{"compound": "Hf₂ZrGeO₈", "space_group": "C222, #21", "method": "DFT-r2SCAN", "remark": "doubtful", "electron band mass [m_0]": 3.58}
{"compound": "In3GaAlN5", "space_group": "R3m", "method": "MACE-MPA-0+D3(BJ) (machine-learned potential)", "remark": "without LO-TO splitting", "maximum zone-center phonon frequency (no LO-TO splitting) [cm⁻¹]": 761}
{"compound": "A15 Ta₃Ge", "method": "DFT (LDA)", "mean density of states in a window of roughly ±0.2 eV centred on E_F [states/eV per atom]": 1.094}
{"compound": "WSiC2", "space_group": "P3m1", "system": "+0.75% biaxial strain in the (0001) plane", "method": "DFT-PBEsol", "lowest zone-centre optic mode frequency (negative when imaginary) [cm⁻¹]": 148.4}
{"compound": "intermetallic CoTiAl₂", "space_group": "R3m, #160", "method": "PET-OMat-S (machine-learned potential)", "heat of formation [eV per atom]": -0.14}
{"compound": "ilmenite MgSnO₃", "system": "at p = 3 GPa", "method": "PBE+D3(BJ)", "volume per atom [Å³/atom]": 11.4}
{"compound": "brookite TiO₂", "system": "biaxial ε_∥ = +0.5%, (001) plane", "method": "DFT-PBEsol", "cell parameter a [angstrom]": 5.141, "cell parameter along the b axis [angstrom]": 9.219, "length of lattice vector c [angstrom]": 5.418, "D_calc [g/cm³]": 4.131, "mean NN distance [angstrom]": 1.879, "shortest O–neighbor distance in the first coordination shell [angstrom]": 1.859, "experimental value": "TiO2 (Pbca): a = 5.138 Å (single crystal, 298 K, single-crystal X-ray diffraction, on the paper's own axes); unstrained TiO2 (brookite, Pbca): density 4.17 g/cm³ (theoretical density)"}
{"compound": "ZrRuN2", "space_group": "R-3m", "system": "-1.5% uniaxial strain along [11-20]", "method": "SevenNet-0+D3(BJ) (machine-learned potential)", "volume per atom [Å³/atom]": 10.6}
{"compound": "CdSn3O4", "space_group": "Pm-3m", "method": "revPBE", "lowest zone-centre optic mode frequency (negative when imaginary) [cm⁻¹]": -287.3}
{"compound": "intermetallic Co₃Ni₂Cu₃Al₈", "space_group": "Pmm2, #25", "system": "at p = 20 GPa", "method": "DFT-PBEsol", "net magnetic moment μ [μ_B/atom]": 0.03}
{"compound": "Ga₅P₂As₂Sb", "space_group": "R3m, #160", "system": "biaxial ε_∥ = -3%, (0001) plane", "method": "DFT-PBE", "volume per atom [Å³/atom]": 22.7}
{"compound": "barium lanthanum ruthenium oxide (BaLaRu₂O₆)", "space_group": "Fm3̄m, #225", "method": "DFT-HSE06", "calculated bandgap energy [eV]": 0.00}
{"compound": "TaPt₃S₂Se₆", "space_group": "Pm, #6", "system": "biaxial ε_∥ = -2%, (010) plane", "method": "PBE+D3(BJ)", "total energy per atom referenced to zero strain [meV atom⁻¹]": 5.895, "mean biaxial stress (tension positive) [GPa]": -2.398}
{"compound": "lanthanum tantalum niobium oxide (La₂TaNbO₈)", "space_group": "C2, #5", "method": "DFT-r2SCAN", "remark": "doubtful", "hole effective mass (harmonic mean over directions) [m_0]": 1.949}
{"compound": "ZnCO₃", "space_group": "R3̄c, #167", "system": "with the lattice vectors of CdCO₃", "method": "DFT (LDA)", "electron band mass [m_0]": 0.60}
{"compound": "cubic perovskite KNiF₃", "method": "DFT-r2SCAN", "largest on-site spin moment [μB]": 1.714, "experimental value": "ordered moment 2.2 μB (perovskite, for Ni)"}
{"compound": "TeI2", "space_group": "P42/mnm", "method": "rev-vdW-DF2", "hole effective mass (harmonic mean over directions) [m_0]": 0.471}
{"compound": "cobalt hafnium niobium silicide (Co₄HfNbSi₄)", "space_group": "Cmmm, #65", "system": "biaxial ε_∥ = +1.6%, (010) plane", "method": "DFT (LDA)", "volume per atom [Å³/atom]": 12.7}
{"compound": "Y2Ni2SiTe", "space_group": "R3m", "system": "-2% biaxial strain in the (0001) plane", "method": "PET-MAD-S 1.6 (machine-learned potential)", "volume per atom [Å³/atom]": 19.6}
{"compound": "L10 FeNi", "space_group": "P4/mmm", "method": "DFT (LDA)", "remark": "doubtful: it includes the strain energy of another functional's geometry", "energy relative to the CuPt-type phase [meV atom⁻¹]": -55.29}
{"compound": "tin strontium zirconium oxide (SnSrZr₂O₆)", "space_group": "Cmmm, #65", "method": "WC", "heat of formation [eV per atom]": -3.10}
{"compound": "intermetallic FeCoCu", "space_group": "P3m1, #156", "method": "DFT-r2SCAN", "remark": "doubtful: it includes the strain energy of another functional's geometry", "heat of formation [eV per atom]": 0.15}
{"compound": "tungsten molybdenum nitride (WMo₃N₄)", "space_group": "C2/m, #12", "system": "biaxial ε_∥ = +2.4%, (100) plane", "method": "DFT-PBEsol", "mean density of states in a window of roughly ±0.2 eV centred on E_F [states/eV per atom]": 0.428, "total energy per atom referenced to zero strain [meV atom⁻¹]": 23.45, "mean biaxial stress (tension positive) [GPa]": 15.25}
{"compound": "barium zirconium germanide (BaZrGe₂)", "space_group": "Pmn2₁, #31", "system": "under uniaxial strain of +1% in the [010] direction", "method": "DFT (LDA)", "volume per atom [Å³/atom]": 23.2}